First-principles data

- CdSiAsP [Cc, #9]: r²SCAN+D4 density 4.59 g/cm³, energy above competing phases 3 meV/atom
- Ti3SnO8 [Immm, #71]: r²SCAN, without spin-orbit coupling, at 300 K density-of-states mass of the electrons 1.42 mₑ, density-of-states mass of the holes 2.00 mₑ
- CrB-type zirconium monosilicide, (001) face: DFT (r2SCAN) surface energy 1.86 J/m²
- CdSiN2 [I-42d, #122]: a hybrid's calculation of manganese's light (HSE06 ΔSCF on r²SCAN+U's structure, scaled to measurement) energy of Mn²⁺'s emission 2.035 eV
- SrCaMgTeO6 [Pc]: DFT (r2SCAN) volume 12.1 Å³ per atom
- BaCa2RuO5 [Immm], (012) surface: DFT (r2SCAN) work function 2.56 eV
- mullite-type Bi2Al4O9: HSE06 with spin-orbit coupling where it matters, over all directions mean electron effective mass 0.66 electron masses
- Ba3Al2Si2 [Immm, #71]: r²SCAN+rVV10 formation energy -0.47 eV per atom
- ScNi12B6 [Cmc21, #36]: DFT (r2SCAN) density 7.30 g/cm³, energy above competing phases 18 meV/atom, cohesive energy 5.46 eV/atom, states at Fermi level 0.45 per eV per atom
- ScGe3 [Cmcm, #63], (021) face: r²SCAN+rVV10 surface energy 1.17 J/m²
- MnPt8 [I4/mmm], (301) surface: RPBE adsorption energy of H by RPBE -0.37 eV, adsorption energy of CH3 by RPBE 0.61 eV, adsorption energy of H less that of CH3 by RPBE -0.98 eV
- BaBi2O4 [C2/m, #12], neutral missing O atom (VO): r²SCAN+rVV10 change of the net moment by a vacancy 0.00 μB
- Mg4AuTi5O16 [P1], (01-1) surface: DFT (r2SCAN) surface energy 1.10 J/m²
- BaB4Se7 [Pmn21]: DFT (r2SCAN) formation energy -0.57 eV per atom
- KSr23Zr4O32 [Cmmm]: r²SCAN0 (remark: the magnetic order is undecided) net magnetic moment 0.02 μB per atom
- Ca2In [Pnma, #62], (100) face: DFT (r2SCAN) (remark: on the first side of (100), O next to Ca, H to Ca and In) energy of H2O's fragments side by side in r2SCAN -2.39 eV
- Ag2CdSiSeS3 [Pmn21]: DFT (r2SCAN) density 4.80 g/cm³, energy above competing phases 17 meV/atom, cohesive energy 3.40 eV/atom
- zinc-blende copper monobromide: HSE06+D3 formation energy -0.39 eV per atom [expt.: formation enthalpy = -105 kJ/mol (cubic)]
- Co19Si8B4 [C2]: DFT (r2SCAN) net magnetic moment 0.52 μB per atom
- BiAlO3 [Pcca]: r²SCAN+rVV10 formation energy -2.33 eV per atom
- Zr2Co3Si5 [Ibam]: DFT (r2SCAN) mean energy of a set of vacancies 1.73 eV
- PrHf2F11 [Ibam, #72]: G0W0 from r²SCAN (remark: 4f levels left out) computed excess of the least direct gap over the band gap by G0W0, before the exciton 0.08 eV
- Pt3TiC32S16F48 [P-1, #2]: r²SCAN+D4 formation energy -1.11 eV per atom
- ZrSnTe3 [Pnma]: r²SCAN+rVV10 net magnetic moment 0.00 μB per atom